First-principles data

hexagonal manganese selenide (MnSe) in P6_3/mmc
functional: PBEsol
remark: not the ground state; without LO-TO splitting
maximum zone-center phonon frequency (no LO-TO splitting): 199 cm⁻¹

orthorhombic TiTaWAl9 intermetallic in Fmm2
functional: MACE-MPA-0 (machine-learned potential)
remark: without LO-TO splitting
maximum zone-center phonon frequency (no LO-TO splitting): 377 cm⁻¹

rhombohedral Na2TeCl3Br3 in R3m
functional: PBE
remark: without LO-TO splitting
maximum zone-center phonon frequency (no LO-TO splitting): 257 cm⁻¹

trigonal S in P3_121, at 1.5 GPa
functional: PBE+D3(BJ)
remark: without LO-TO splitting
maximum zone-center phonon frequency (no LO-TO splitting): 443 cm⁻¹
experimental value: S (Fddd) at ambient pressure: highest zone-centre phonon 476.8 cm⁻¹ (vibrational spectroscopy below 20 K)

monoclinic lead mercury selenide (Pb3Hg2Se5) in C2/m
functional: MACE-MPA-0 (machine-learned potential)
remark: without LO-TO splitting
maximum zone-center phonon frequency (no LO-TO splitting): 134 cm⁻¹

tetragonal strontium calcium tin oxide (SrCaSn2O6) in P4/mmm
functional: SevenNet-0 (machine-learned potential)
remark: without LO-TO splitting
maximum zone-center phonon frequency (no LO-TO splitting): 747 cm⁻¹

trigonal V5NbC3N3 in P3m1
functional: MACE-MPA-0 (machine-learned potential)
remark: without LO-TO splitting
maximum zone-center phonon frequency (no LO-TO splitting): 600 cm⁻¹

cubic yttrium platinum antimonide (YPtSb) in F-43m, +1% biaxial strain in the (001) plane
functional: PBEsol
remark: without LO-TO splitting
maximum zone-center phonon frequency (no LO-TO splitting): 187 cm⁻¹

rock-salt TiN, +1.5% biaxial strain in the (001) plane
functional: MEAM (force field)
remark: without LO-TO splitting
maximum zone-center phonon frequency (no LO-TO splitting): 577 cm⁻¹

In2Ga2SSe3 in P3m1
functional: PBE+D3(BJ)
remark: without LO-TO splitting
maximum zone-center phonon frequency (no LO-TO splitting): 290 cm⁻¹

monoclinic titanium oxide (TiO2) in P2_1/c, on the lattice of HfO2
functional: PBEsol
remark: doubtful: a control may not isolate what it is meant to, or may not be quite as described; without LO-TO splitting
maximum zone-center phonon frequency (no LO-TO splitting): 769 cm⁻¹
experimental value: unstrained TiO2 (rutile, P42/mnm): highest zone-centre phonon 826 cm⁻¹ (single crystal, B2g mode)

orthorhombic hafnium titanium oxide (HfTiO4) in Pmmn
functional: PBEsol
remark: without LO-TO splitting
maximum zone-center phonon frequency (no LO-TO splitting): 738 cm⁻¹